First-principles data

Task: estimate the r²SCAN result for LiAgF6 [R-3].
Answer: average volume per atom 11.9 Å^3/atom

Task: estimate the GGA-PBE result for Sc2Cu2Be15 [R-3m].
Answer: magnetic moment per atom 0.00 μB/atom

Q: What does r²SCAN give for Lu7Pd2Te2 [Imm2]?
A: The shear modulus is 34 GPa and the elastic modulus (E) is 87 GPa.

Task: estimate the HSE06 result for CsLiCd2Te3 [P2221].
Answer: theoretical band gap 2.11 eV

Q: What does r²SCAN give for ScMn4Be8 [I4/mmm]?
A: The D_calc is 4.17 g cm⁻³, the energy above the convex hull of competing phases is 78 meV/atom, the cohesive energy (E_coh) is 3.79 eV atom⁻¹ and the DOS at the Fermi level is 0.50 per eV per atom.

Task: estimate the PBEsol+DMFT at 600 K, paramagnetic result for LiMnF4 [P21/c] (double counting: following, kelvin: 600).
Answer: DMFT bandgap Eg in the PM phase 3.0 eV, largest dynamically screened local magnetic moment along a single axis in the paramagnetic phase (DMFT) 3.9 μ_B and largest single-axis instantaneous local moment from dynamical mean-field theory 3.98 μ_B

Q: What does HSEsol give for ThTe2Se [Cmcm]?
A: The magnetic moment per atom is 0.00 μB/atom.

Q: What does PBEsol+DMFT at 600 K give for FeCl2 [P42/nmc] (double counting: following, kelvin: 600)?
A: The proportion of states on the magnetic ions at that gap's poorer edge is 87 %.

Task: estimate the r²SCAN result for HfAuAl [Pnma].
Answer: average volume per atom 18.0 Å^3/atom

Task: estimate the r²SCAN result for Mn2Ir4ZnGa [P4/mmm].
Answer: magnetic moment per atom 0.00 μB/atom

Task: estimate the PBEsol+DMFT at 600 K with no U on the anions, paramagnetic result for tetragonal spinel MnV2O4 [I41/a] (double counting: following, kelvin: 600).
Answer: DMFT bandgap Eg in the PM phase 0.0 eV, largest dynamically screened local magnetic moment along a single axis in the paramagnetic phase (DMFT) 4.7 μ_B and largest single-axis instantaneous local moment from dynamical mean-field theory 4.77 μ_B

Task: estimate the r²SCAN result for Re8Cu3Al8 [I4/mmm] (treated as non-magnetic).
Answer: D_calc 11.55 g cm⁻³, cohesive energy (E_coh) 5.57 eV atom⁻¹ and DOS at the Fermi level 0.37 per eV per atom

Q: What does r²SCAN+U give for Cs2CoAlO4 [C2]?
A: The D_calc is 4.96 g cm⁻³ and the energy above the convex hull of competing phases is 26 meV/atom.

Q: What does DD-RSH-CAM with spin-orbit coupling give for Lu2Sn2O7 [Fd-3m]?
A: The theoretical Eg^dir − Eg (DD-RSH-CAM) is 0.00 eV.

Q: What does r²SCAN give for Ni2TaGa [I4/mmm] (treated as non-magnetic)?
A: The average volume per atom is 13.1 Å^3/atom.
Experiment gives Ni2TaGa (Fm-3m) a volume of 13.05 Å³/atom (diffraction).

Q: What does r²SCAN give for wurtzite-derived Mg2SbN3 [Cmc21]?
A: The average volume per atom is 13.5 Å^3/atom.

Q: What does r²SCAN+rVV10 give for RbCuBr2 [I4/mcm]?
A: The theoretical band gap is 2.73 eV.

Task: estimate the r²SCAN result for GdCo4B [P6/mmm].
Answer: D_calc 8.99 g cm⁻³, energy above the convex hull of competing phases 51 meV/atom, cohesive energy (E_coh) 5.04 eV atom⁻¹ and DOS at the Fermi level 0.99 per eV per atom

Q: What does G0W0 with the Bethe-Salpeter equation (from r²SCAN) give for Li3TaS4 [P-43m]?
A: The lowest G₀W₀-BSE excitation energy at Q = 0 is 3.82 eV and the theoretical exciton binding energy Eb accounted for in the optical band gap is 1.98 eV.

Task: estimate the r²SCAN+rVV10 result for KNdTiO4 [P4/nmm].
Answer: bulk modulus 111 GPa

Task: estimate the r²SCAN+rVV10 result for Cs2LiSbS4 [I-42m].
Answer: average volume per atom 29.7 Å^3/atom

Q: What does HSE06+D3 give for CaAgBi [P63mc]?
A: The D_calc is 7.97 g cm⁻³.

Task: estimate the r²SCAN+U fit to orders result for Co2O(PO4) [P4122] (transition: Néel).
Answer: mean-field T_N from exchange constants fitted to magnetic orderings 565 K, Curie-Weiss temperature from energy mapping -396 K, width of the magnon spectrum from mapping the energies of magnetic orders onto a spin model 94 meV and spin-wave velocity vsw from exchange constants fitted to different magnetic orders 26.0 km s⁻¹

Task: estimate the GGA-PBE result for Y2CdO4 [Fd-3m].
Answer: heat of formation -2.79 eV atom⁻¹

Q: What does HSE06 give for YAgS2 [I41md]?
A: The theoretical minimum direct band gap is 3.24 eV.

Q: What does GGA-PBE give for SrPtGe3 [I4mm]?
A: The average volume per atom is 21.2 Å^3/atom.

Q: What does a learned potential give for ScNiAs [P-62m] (pair: As Ni)?
A: The lowest two-atom swap energy from a machine-learned potential (MLIP-relaxed cells, no DFT relaxation) is 2.74 eV and the machine-learned potential energy difference, lowest competing ordering minus the given structure, in cells relaxed by that potential and not by DFT (smallest cells, or any size if clearly below that structure) is 168 meV/atom.

Task: estimate the rev-vdW-DF2 result for pyrite-type MgTe2 [Pa-3].
Answer: D_calc 5.27 g cm⁻³ and energy above the convex hull of competing phases -15 meV/atom

Task: estimate the r²SCAN+U result for CuTiF6 [P4/mmm].
Answer: average volume per atom 15.3 Å^3/atom

Q: What does r²SCAN+rVV10 give for CsRb2Tl2Br5 [Immm]?
A: The theoretical band gap is 3.66 eV.

Q: What does r²SCAN give for Ti2SnO6 [P21/c]?
A: The average volume per atom is 11.1 Å^3/atom.

Q: What does PBEsol+DMFT at 600 K with a fixed double counting, paramagnetic give for Fe4AlSi8 [P4/mmm] (double counting: fixed, kelvin: 600)?
A: The DMFT bandgap Eg in the PM phase is 0.0 eV, the m*/m_DFT from DMFT is 1.2, the γ per formula unit (DMFT) is 7.9 mJ/(mol K²), the largest dynamically screened local magnetic moment along a single axis in the paramagnetic phase (DMFT) is 0.1 μ_B and the largest single-axis instantaneous local moment from dynamical mean-field theory is 1.58 μ_B.